First-principles data

1. Ni2Pt2CoSi4 (space group P3m1), under uniaxial strain of +0.5% in the [0001] direction: GGA-PBEsol mean atomic volume 13.8 Å³ per atom
2. Ti7ZrN4 (space group Amm2), under uniaxial strain of -2% in the [001] direction: RPBE average DOS within approximately ±0.4 eV of the Fermi level 0.541 states/eV per atom, ΔE vs. the undeformed cell 5.558 meV atom⁻¹, uniaxial stress (+ tensile, − compressive) -6.997 GPa
3. wurtzite ZnS (space group P63mc), -3.6% uniaxial strain along [11-20]: HSE06@PBE calculated band gap 3.32 eV [observed: unstrained ZnS (2H, P63mc): band gap 3.91 eV (2 K, gap at Gamma)]
4. nickel dichloride (NiCl2), 2D sheet: GGA-PBEsol EA 5.36 eV
5. Ta2O5 (space group Cm), -0.8% uniaxial strain along [001]: SevenNet-0 (machine-learned potential) ΔE vs. the undeformed cell 0.642 meV atom⁻¹, uniaxial stress (+ tensile, − compressive) -1.924 GPa
6. GeSi7C8 (space group P3m1), uniaxial strain ∥ [0001]: +1.5%, transverse dimensions constant: GGA-PBE ⟨d_NN⟩ 1.910 Å, shortest C–X distance (X in the first shell) 1.903 Å, largest C–ligand distance in the first coordination shell 2.034 Å
7. Fe2MnNi (space group P3m1): GGA-PBE unscreened plasma frequency along c 4.049 eV, product of resistivity and electron mean free path, averaged over directions 6.049 10⁻¹⁶ Ω m², basal-plane resistivity scaling figure of merit (ρ_0λ) 5.240 10⁻¹⁶ Ω m², product of resistivity and electron mean free path along the c direction 8.749 10⁻¹⁶ Ω m²
8. TiPN3 (space group Amm2): GGA-PBEsol θ_D^el 618.9 K
9. zirconium nitride fluoride (ZrNF) (space group P42/mmc): revPBE calculated band gap 0.00 eV
10. AlScLuYO6 (space group R3), at the lattice parameters of LuInScAlO6: mBJ calculated band gap 5.58 eV
11. palladium selenate (PdSeO4) (space group C2/c), +2.4% shear, axes [100] and [010]: SCAN calculated band gap 1.69 eV
12. PbCa3 (space group Pm-3m), uniaxial strain ∥ [001]: +1.6%, transverse dimensions constant: AM05 average Fermi velocity 2.439 10⁵ m/s
13. GeSi5C6 (space group P3m1): HSE06@PBE calculated band gap 2.63 eV
14. AlGaSbAs (space group R3m): MS2 electron band mass 0.23 m_e
15. Sn2SSe (space group Pmn21), +1% uniaxial strain along [001]: rev-vdW-DF2 directionally averaged hole effective mass (harmonic mean) 0.256 m_e, ΔE vs. the undeformed cell 0.159 meV atom⁻¹, uniaxial stress (+ tensile, − compressive) 0.217 GPa
16. alpha-Zr2N2S, under biaxial strain of -2.4% in the (11-20) plane: HSE06@PBE calculated band gap 1.68 eV [observed: Zr2N2S (P63/mmc): optical gap 2.9 eV (film, nanostructure, 99 nm, ellipsometry)]
17. NiPt5Ge3Si (space group Amm2), uniaxial strain ∥ [100]: -3%, transverse dimensions constant: GGA-PBEsol average DOS within approximately ±0.2 eV of the Fermi level 0.410 states/eV per atom, ΔE vs. the undeformed cell 16.30 meV atom⁻¹, uniaxial stress (+ tensile, − compressive) -11.93 GPa
18. SnSiO4 (space group P21): HSE06@PBE calculated lowest direct band-gap energy E_dir 4.992 eV
19. khatyrkite (CuAl2), at a pressure of 3 GPa: GGA-PBEsol average DOS within approximately ±0.2 eV of the Fermi level 0.331 states/eV per atom, orientationally averaged unscreened plasma frequency 8.767 eV, Drude plasma frequency for light polarized in the basal plane 8.598 eV, unscreened plasma frequency along c 9.096 eV, product of resistivity and electron mean free path, averaged over directions 7.539 10⁻¹⁶ Ω m², basal-plane resistivity scaling figure of merit (ρ_0λ) 8.021 10⁻¹⁶ Ω m²
20. Bi2GaLaO6 (space group R3): HSE06 calculated band gap 3.59 eV
21. Nb5Ta3N8 (space group P3m1), under uniaxial strain of +0.5% in the [0001] direction: r²SCAN average transverse strain -0.083 %
22. AlNbTiLu (space group Pmm2), at the lattice parameters of LuHfNbAl: GGA-PBEsol average DOS within approximately ±0.2 eV of the Fermi level 1.380 states/eV per atom, average Fermi velocity 2.113 10⁵ m/s
23. HZO (HfZrO4) (space group P-4m2): GGA-PBE mean atomic volume 11.4 Å³ per atom
24. indium monoselenide (InSe), 2D sheet: RPBE VBM depth below vacuum 5.30 eV
25. titania (TiO2) (space group Fd-3m), under biaxial strain of -2.4% in the (001) plane: PBE+U (remark: doubtful) directionally averaged hole effective mass (harmonic mean) 1.422 m_e [observed: unstrained TiO2 (anatase, I41/amd): hole mass 0.8 m_e (298 K)]
26. Fe2CoPt (space group Pmm2), +1.6% biaxial strain in the (001) plane: MACE-MPA-0 (machine-learned potential) ΔE vs. the undeformed cell 1.623 meV atom⁻¹, average in-plane stress (tensile positive) 1.246 GPa
27. VTaP2 (space group P4/mmm): r²SCAN (remark: not the ground state) average DOS within approximately ±0.2 eV of the Fermi level 0.519 states/eV per atom, average Fermi velocity 4.753 10⁵ m/s, near-E_F spin polarization 15.70 %, largest single-site spin moment (m_max) 2.137 μ_B
28. Ni4SiGe3 (space group Pmn21), -1.5% uniaxial strain along [001]: PET-OMat-S (machine-learned potential) ΔE vs. the undeformed cell 0.840 meV atom⁻¹, uniaxial stress (+ tensile, − compressive) -1.321 GPa
29. Ga2In2N3As (space group Pm), under uniaxial strain of +1.5% in the [100] direction: GGA-PBE largest N–ligand distance in the first coordination shell 2.301 Å
30. CuZrSi2 (space group P4/nmm), under biaxial strain of -3% in the (001) plane: GGA-PBE unit-cell parameter a 3.598 Å, lattice parameter c 9.378 Å, density ρ 5.769 g/cm^3, ⟨d_NN⟩ 2.513 Å, shortest Zr–X distance (X in the first shell) 2.710 Å, largest Zr–ligand distance in the first coordination shell 3.097 Å
31. Zr2PbSrO6 (space group I4mm): optB88-vdW (remark: doubtful) directionally averaged hole effective mass (harmonic mean) 1.624 m_e
32. RbKSb2O6 (space group P4/mmm): MACE-MPA-0 (machine-learned potential) (remark: without LO-TO splitting) ω_max(Γ) 687 cm-1